{"formula": "YBO2Se", "sg": "Cmc21", "case": "(100) surface, 8.4 Å film", "xc": "TASK", "calculated band gap [eV]": 3.81, "lab value": "bulk YBO2Se (Cmc21): band gap = 3.45 eV (optical)"}
{"formula": "intermetallic BaSrIn", "sg": "F-43m", "xc": "DFT-LDA", "remark": "doubtful: it includes the strain energy of another functional's geometry", "E_f [eV per atom]": -0.23}
{"formula": "Co3Zn", "sg": "P4/mmm", "xc": "GGA-PBEsol", "density of electronic states g(E) within roughly 0.2 eV on either side of the Fermi level [states/eV per atom]": 1.152, "Fermi-surface average of vF [10⁵ m/s]": 2.577, "spin polarization near the Fermi level [%]": -67.67, "shear modulus (VRH average) [GPa]": 85.72, "Young's modulus (Voigt–Reuss–Hill average) [GPa]": 224.3, "stiffness matrix element C11 [GPa]": 317.7}
{"formula": "HPbSeBr", "sg": "C2/m", "case": "neutral interstitial hydrogen (H(i)), supercell size: 24 atoms, reference: pure elements", "xc": "DFT-LDA", "remark": "doubtful: it includes the strain energy of another functional's geometry", "E_f [eV]": 0.85}
{"formula": "Zn8S5Te3", "sg": "Cm", "xc": "r2SCAN+rVV10+SOC", "E_f [eV per atom]": -0.77}
{"formula": "magnesium cadmium tin oxide (Mg3CdSn2O8)", "sg": "C2/m", "xc": "GW (G0W0 from r2SCAN)", "calculated largest Eg near the Fermi energy [eV]": 3.412, "calculated E_gap (HOMO-LUMO) [eV]": 3.412}
{"formula": "aluminum tin sulfide (AlSnS2)", "sg": "R-3m", "case": "(11-20) face, 8.6 Å thick", "xc": "BLYP", "remark": "doubtful: it includes the strain energy of another functional's geometry", "specific surface energy [J/m²]": 0.19}
{"formula": "YTlSeTe", "sg": "P-6m2", "case": "neutral Se vacancy, 32-atom cell, from the pure elements", "xc": "HSE06 hybrid DFT", "E_f [eV]": 4.25}
{"formula": "thallium cadmium chromium chloride (TlCdCrCl6)", "sg": "P312", "xc": "GGA-PBEsol", "remark": "without LO-TO splitting", "highest-frequency Γ mode without LO–TO splitting [cm⁻¹]": 318}
{"formula": "SrCa3Pd4Cu2Ge6", "sg": "Cm", "xc": "r2SCAN meta-GGA", "E_f [eV per atom]": -0.64}
{"formula": "MgHgS2", "sg": "Cm", "xc": "mBEEF", "volume [A^3/atom]": 24.3}
{"formula": "Sr3CaAg4", "sg": "P4/mmm", "case": "Cd substituting for Ag, 1 in 16", "xc": "PET-OMat-S (machine-learned potential)", "substitution energy [eV]": 0.05}